Computed values

| Compound | Symmetry | System | Theory | Remark | Highest Γ-point phonon frequency [cm-1] | expt. |
|---|---|---|---|---|---|---|
| Hf₂WGa₃ | R3̄m | - | r²SCAN | without LO-TO splitting | 322 | - |
| Zr2GaC | P63/mmc | - | SevenNet-0 (machine-learned potential) | without LO-TO splitting | 494 | - |
| WTiMo₂Te₈ | Pmm2 | external pressure of 1 GPa | r2SCAN+rVV10 | without LO-TO splitting | 289 | - |
| ordered CdS₀.₄Se₀.₆ | R3m | -1% (0001) biaxial strain | r²SCAN | without LO-TO splitting | 292 | - |
| ordered Zn₂Se₀.₅S₀.₅Po | I4̄ | uniaxially strained by +3% along [110] | HSE06 | without LO-TO splitting | 271 | - |
| GaAlNSb | Pmn21 | - | MACE-MPA-0 (machine-learned potential) | doubtful: it relaxed to a cell whose proportions differ from the given one's by over 8%; without LO-TO splitting | 487 | - |
| Ta2Sn | I4/mmm | - | PET-OMAD-S (machine-learned potential) | without LO-TO splitting | 191 | - |
| CaZr₂Ni₂ | I4/mmm | keeping the CaZr₂Ir₂ lattice | HSE06 | without LO-TO splitting | 203 | - |
| Cd₃Zn₃S₂Se₄ | P3m1 | uniaxially strained by -0.8% along [11̄00] | PBEsol | without LO-TO splitting | 317 | - |
| HfZr2MoN4 | P-6m2 | - | PET-MAD-S 1.6 (machine-learned potential) | without LO-TO splitting | 644 | - |
| gallium | R3̄m | external pressure of 3 GPa | PET-OMat-S (machine-learned potential) | without LO-TO splitting | 276 | Ga (Cmce) at ambient pressure: highest zone-centre phonon = 246 cm⁻¹ (Raman scattering) |
| Zr₂IrCo₃ | R3̄m | - | PBEsol | without LO-TO splitting | 305 | - |
| alpha-oxygen | C2/m | external pressure of 1.5 GPa | sX-LDA | without LO-TO splitting | 1831 | - |
| AlGaSnI6 | R3 | +0.5% uniaxial strain along [1-100] | PET-OMat-S+D3(BJ) (machine-learned potential) | without LO-TO splitting | 365 | - |
| Y₂ZrO₃ | I4/mmm | - | r²SCAN | without LO-TO splitting | 453 | - |
| AuCd-type MoIr | - | - | HSE06 | without LO-TO splitting | 226 | - |
| Cu₂Ni₃Sn₂ | R3̄m | - | MACE-MPA-0 (machine-learned potential) | without LO-TO splitting | 243 | - |
| NaCdPO4 | I-4 | -3% biaxial strain in the (100) plane | r²SCAN | without LO-TO splitting | 1033 | - |
| ordered Ga₀.₅Al₀.₂₅In₀.₂₅P | Amm2 | - | HSE06 | without LO-TO splitting | 419 | - |
| Ag₃Al | P6̄m2 | - | PBEsol | without LO-TO splitting | 289 | - |
| CsNaOsO₄ | I4̄ | - | optPBE-vdW | without LO-TO splitting | 846 | - |
| ZnIn₂HfO₆ | R3 | - | PBEsol | without LO-TO splitting | 654 | - |
| Zr₃RhNi₂ | P4/mmm | - | HSE12s | doubtful: this method may have relaxed the cell to another structure than the given one; without LO-TO splitting | 202 | - |
| AgGeSb | F-43m | - | PET-OMAD-S (machine-learned potential) | without LO-TO splitting | 120 | - |
| 3R-tungsten disulfide | R3m | - | r2SCAN+D3(BJ) | without LO-TO splitting | 438 | WS2 (P63/mmc): highest zone-centre phonon = 438 cm⁻¹ (at 300 K, by infrared reflectance, on a pressed pellet) |
| alumina | P6₃/mmc | - | r²SCAN | without LO-TO splitting | 858 | Al2O3 (corundum, R-3c): highest zone-centre phonon = 751 cm⁻¹ (ceramic, Raman backscattering) |
| Ti₃S | R3̄c | - | HSE06 | without LO-TO splitting | 509 | - |
| CsSbO₂ | C2/c | - | r²SCAN | without LO-TO splitting | 632 | - |
| Pd₇Cd | Fm3̄m | uniaxially strained by -1.2% along [110] | PBEsol | without LO-TO splitting | 234 | - |
| lanthanum yttrium oxide | P3̄m1 | external pressure of 7.5 GPa | r²SCAN | without LO-TO splitting | 574 | - |
| Rb₂PdOSe | Imm2 | - | PBEsol | without LO-TO splitting | 415 | - |
| galena (lead sulfide) | - | uniaxially strained by +1% along [110] | HSE06 | without LO-TO splitting | 39 | unstrained PbS (Fm-3m): highest zone-centre phonon = 65 cm⁻¹ (at 300 K) |